CdZn2O3 [Cmc2_1] | HSE06 | calculated minimum direct band gap 1.88 eV
Ca2MnAlO5 [Ima2] | r²SCAN | bulk elastic modulus 143 GPa
chalcopyrite cadmium tin phosphide [I-42d] | HSE06 | calculated minimum direct band gap 1.17 eV | D_calc 4.77 g/cm^3 | E_hull (compound itself excluded from the hull) -17 meV per atom; vs observed: band gap = 1.23 eV (77 K, direct, A transition, photoluminescence), density = 4.86 g/cm³ (chalcopyrite, from lattice constants)
LaGaTeO6 [P-31c] | r²SCAN | V/N 13.4 A^3/atom
(001) BaCrN2 surface [P4/nmm], slab: large | BEEF-vdW, on RPBE's structures | O adsorption energy (BEEF-vdW) -0.44 eV
(201) TlHgSe surface [C2/m] | r²SCAN | ionization potential 4.29 eV
(21-30) 2H-silver cobalt oxide surface, spin-unpolarized | r²SCAN+U+rVV10 | E_surf 1.91 J/m^2
CaY2Te4 [P2/m] | HSE06 | V/N 34.8 A^3/atom
ZrTi2Co [P4/mmm] | r²SCAN (remark: the magnetic order is undecided) | magnetic moment per atom 0.24 μB per atom
In2Si2O7 (indium disilicate) [C2/m] | r²SCAN+rVV10 | D_calc 5.04 g/cm^3 | E_hull (compound itself excluded from the hull) -27 meV per atom | cohesion energy 5.70 eV/atom; vs observed: density = 5112 kg/m³
YMoO3 [R-3] | r²SCAN+U | O vacancy formation energy E_vac at the surface 5.11 eV
HfCrGe [P-62m] | r²SCAN | bulk elastic modulus 136 GPa
(10-14) Mg2GaSbO6 surface [R3] | r²SCAN (remark: may be polar) | E_surf 1.68 J/m^2
(102) Ag2MgGeTe4 surface [I-42m] | r²SCAN | E_surf 0.31 J/m^2
LiMg2AlSe4 [I-42m] | r²SCAN+U, scaled to measurement | Mn²⁺ emission energy (r2SCAN+U) 2.36 eV
Dy2(CN2)NCl [Cmmm] | r²SCAN+rVV10 | formation enthalpy -1.66 eV/atom
K3OCl [Pnma] | r²SCAN+rVV10 | rigidity modulus 10 GPa | Young's modulus E 26 GPa
YSc15Ge32 [Cm] | r²SCAN | bulk elastic modulus 85 GPa
CuMg2GaSe4 [Pmn2_1] | r²SCAN+rVV10 | magnetic moment per atom 0.00 μB per atom
tetradymite (Bi2Te2S) | HSE06 | calculated band gap 0.80 eV; vs observed: band gap = 0.22 eV (polycrystal, from the Seebeck coefficient against temperature)
BaEuF5 [C2/c] | r²SCAN (remark: the magnetic order is undecided) | largest site-resolved magnetic moment 5.90 Bohr magnetons | μ_0M 0.00 T | energy of the lowest non-ferromagnetic order relative to the ferromagnetic state 0.0 meV per magnetic atom
CuAu-ordered In0.5Ga0.5P [P-4m2] | r²SCAN+rVV10 | formation enthalpy -0.41 eV/atom
Pb7Sn8MoTe16 [Fmm2] | r²SCAN+rVV10 | V/N 32.3 A^3/atom
Li4AlTiSi2O8(PO4) [Cc] | r²SCAN | D_calc 2.90 g/cm^3 | E_hull (compound itself excluded from the hull) 100 meV per atom | cohesion energy 5.73 eV/atom